Simulation summary

FrLi3S2 (space group P-3m1), +1% biaxial strain in the (10-10) plane by r²SCAN -> cell volume per atom 34.1 Å3/atom
YSCl (space group Pmmn) by HSE06+D3 -> cell volume per atom 27.2 Å3/atom
SrPtAl2Si (space group I4mm) by PET-OMAD-S (machine-learned potential) -> cell volume per atom 19.3 Å3/atom
L12 SnNi<sub>3</sub> (space group Pm-3m), -1.5% isotropic strain within the (001) plane by GGA-PBEsol -> cell volume per atom 12.3 Å3/atom [measured: unstrained SnNi3 (Pm-3m): volume = 13.03 Å³/atom (diffraction)]
orthorhombic GaTi<sub>2</sub>P (space group Cmcm) by BEEF-vdW -> cell volume per atom 16.2 Å3/atom
A15 Nb<sub>3</sub>Te by DFT-LDA -> cell volume per atom 17.6 Å3/atom
HfZr2Ag (space group P4/mmm) by r²SCAN -> cell volume per atom 21.4 Å3/atom
monoclinic Al<sub>2</sub>GaIn<sub>3</sub>Sb<sub>6</sub> (space group Cm) by GGA-PBEsol -> cell volume per atom 31.6 Å3/atom
tetragonal ScKO<sub>2</sub> (space group P4/nmm) by r²SCAN-L -> cell volume per atom 16.5 Å3/atom
AlB2P2As (space group Imm2), -0.5% biaxial strain in the (100) plane by r²SCAN -> cell volume per atom 14.9 Å3/atom
cubic RhYTe (space group F-43m) by GGA-PBEsol -> cell volume per atom 22.4 Å3/atom
tetragonal PbSnHgMgP<sub>4</sub> (space group I-4) by r²SCAN -> cell volume per atom 26.0 Å3/atom
tetragonal Ti<sub>2</sub>PbSnO<sub>6</sub> (space group I4mm) by PET-OMAD-S+D3(BJ) (machine-learned potential) (remark: doubtful: it relaxed to a cell whose proportions differ from the given one's by over 8%) -> cell volume per atom 12.2 Å3/atom
tetragonal TaKAs<sub>2</sub> (space group I-42d) by rSCAN -> cell volume per atom 33.9 Å3/atom
hexagonal Zr<sub>2</sub>S (space group P6<sub>3</sub>/mmc) by r²SCAN -> cell volume per atom 20.4 Å3/atom
tetragonal MgRbH<sub>2</sub>F (space group P4/mmm), +2.25% [110] uniaxial strain by PBEsol+D4 -> cell volume per atom 13.5 Å3/atom